Simulation summary

| crystal | symmetry | system | lab value | method | remark | K0 [GPa] |
|---|---|---|---|---|---|---|
| orthorhombic BaSrZr₂O₆ | Pmm2 | - | - | rigid-ion Morse (force field) | doubtful | 181 |
| Y2ScAlN4 | P2/m | - | - | PET-OMAD-S (machine-learned potential) | - | 179 |
| diamond-cubic Ge | Fd-3m | at 1.5 GPa | Ge (diamond, Fd-3m) at ambient pressure: bulk modulus 75 GPa (300 K) | PBE | - | 64 |
| NaMn2InSe4 | I-42m | - | - | SevenNet-l3i5 (machine-learned potential) | - | 37 |
| fcc cobalt | - | - | bulk modulus 182 GPa (300 K) | PBE | - | 211 |
| zinc-blende Si₀.₅Ge₀.₅ | - | - | - | PBEsol | - | 81 |
| orthorhombic ScCuOTe | Pmm2 | - | - | PBE | - | 74 |
| monoclinic Ir₂PtNiSi₄ | Pm | - | - | SevenNet-0 (machine-learned potential) | - | 161 |
| cubic aluminum monoxycarbide (Al₂CO) | F4̄3m | - | - | SevenNet-l3i5+D3(BJ) (machine-learned potential) | - | 151 |
| monoclinic Pb₂HfSnO₆ | C2/m | - | - | SevenNet-0+D3(BJ) (machine-learned potential) | - | 161 |
| orthorhombic BaZrTe₃ | Pnma | - | - | PBEsol | - | 38 |
| PtAuSn6Bi2 | C2 | - | - | MACE-MPA-0 (machine-learned potential) | - | 50 |
| monoclinic WMoO₅ | C2/m | C2/m order with 86% unlike pairs | - | PET-OMat-S (machine-learned potential) | - | 171 |
| trigonal PbHg₂SSe₂ | P3̄m1 | - | - | PET-OMAD-S (machine-learned potential) | - | 64 |
| silver (Ag) | - | - | bulk modulus 104 GPa (fcc, 293 K, adiabatic) | GFN1-xTB (tight binding) | - | 113 |
| Mg2SnSiO6 | R3 | - | - | SevenNet-0 (machine-learned potential) | - | 158 |
| orthorhombic In₂Ga₂N₃As | Pmm2 | - | - | PET-MAD-S 1.6 (machine-learned potential) | - | 122 |
| cubic K₄SnTe₄ | P4̄3m | - | - | PBEsol | - | 13 |
| monoclinic Al₆PAs₅ | Pm | - | - | PBEsol | - | 75 |
| monoclinic yttrium niobate (YNbO₄) | P2₁/c | - | - | PET-OMat-S (machine-learned potential) | - | 168 |
| Zr3W2Si3 | P63/mcm | - | - | PET-OMat-S (machine-learned potential) | - | 169 |
| zinc-blende ZnO | - | - | ZnO (wurtzite, P63mc): bulk modulus 143.58 GPa (single crystal, 293 K, adiabatic, Hill average, ultrasonic pulse) | MACE-MPA-0 (machine-learned potential) | - | 129 |
| rhombohedral ZnHgSTe | R3m | - | - | PBE | - | 46 |
| Pb4Zn4S7Se | Cm | - | - | PET-OMat-S (machine-learned potential) | - | 43 |